Calculated properties

When Zn substituting for Ga (site 2 of 3) in Ga3AlAs4 (Pm) (8.33% Zn) is calculated with GGA-PBE, the length of lattice vector a is 6.702 Å, the lattice parameter b is 4.046 Å, the c-axis lattice parameter is 7.023 Å, the doped-site bond distance d_avg, averaged over the 4 nearest neighbours is 2.469 Å and the change in average atomic volume is -0.296 %.
We ran SevenNet-l3i5 (machine-learned potential) on Mg4ZnO5 (Immm) (remark: without LO-TO splitting) and found that its highest phonon wavenumber at q = 0 (without LO–TO splitting) is 583 cm-1.
When Al4P2AsSb (R3m) is calculated with HSE06 hybrid DFT, the computed Eg is 1.0 eV.
We ran GGA-PBE on the point defect Au_Zn (next to 3 S and 1 Se) in CdZn2S2Se (P3m1) (1 in every 8 substituted) (remark: doubtful: it includes the strain energy of another functional's geometry) and found that its substitutional energy is 2.6 eV.
When a (11-20)-oriented Pb2CGe surface (R3m) (slab thickness = 6.1 Å) is calculated with GGA-PBEsol (remark: doubtful: the cells may differ in a second way, such as a distortion that only some of them made, so their differences needn't come from the stated change), the work function Φ is 3.4 eV.
We ran PBE0@PBE on GaAlB2N4 (P3m1) and found that its computed Eg is 5.6 eV.
We ran MACE-MPA-0 (machine-learned potential) on Nb3Te4 (P63/m) and found that its volume per atom is 26 A^3/atom. As measured, it has a volume of 25.69 Å³/atom (diffraction).
When the (11-20) surface of AgInGe2O6 (R-3) (7.8 Å film) is calculated with AM05, the computed minimum direct energy gap is 1.076 eV.
We ran GGA-PBEsol on RuRhCoAl3 (Amm2) and found that its electronic density of states near the Fermi level (within about 0.2 eV) is 0.280 states/eV per atom.
When Ta5NbC6 (Pmmm) is calculated with r2SCAN meta-GGA, the electronic density of states near the Fermi level (within about 0.4 eV) is 0.307 states/eV per atom.
When CsCl-type ruthenium monosilicide is calculated with LDA (VWN), the electronic density of states near the Fermi level (within about 0.4 eV) is 0.159 states/eV per atom.
When a two-dimensional crystal of TiPtSe2Te2 (Pm) (thickness 1 layer) is calculated with optB88-vdW, the electronic density of states near the Fermi level (within about 0.2 eV) is 0.307 states/eV per atom.